* Mg6Hf2ZrIn3 (C2/m), at 8 GPa: DFT (r2SCAN) volume 19.3 Å³/atom
* MgSiPBi (I212121): DFT-PBEsol G_H 20.12 GPa, Hill-averaged Young's modulus 53.18 GPa, Poisson's ratio (Hill) 0.321, longitudinal wave velocity of the polycrystalline aggregate 4.024 km/s, speed of sound (shear waves, polycrystal) 2.064 km/s
* orthorhombic Al2Ir (Pmmm, no. 47), lattice fixed to that of Al2Cu: r2SCAN-L (remark: doubtful: it relaxed to a cell whose proportions differ from the given one's by over 8%) density of states N(E) averaged over approximately E_F ± 0.2 eV 0.334 states/eV per atom
* wurtzite boron phosphide: r2SCAN+D3(BJ) (remark: doubtful) static dielectric constant 8.8 [experiment: BP (F-43m): static permittivity = 11]
* tetragonal AuNi5 (P4/mmm, no. 123): PET-OMat-S (machine-learned potential) (remark: without LO-TO splitting) highest optical phonon frequency at Γ 268 cm^-1
* orthorhombic Ag2Au2BaMg4Sr (Amm2, no. 38): MACE-MPA-0 (machine-learned potential) volume 25.6 Å³/atom
* H4SnNI3 (R3): DFT (r2SCAN) conduction-band effective mass 0.53 m0
* Fe10SiGe (C2/m): DFT-PBEsol bulk modulus 224 GPa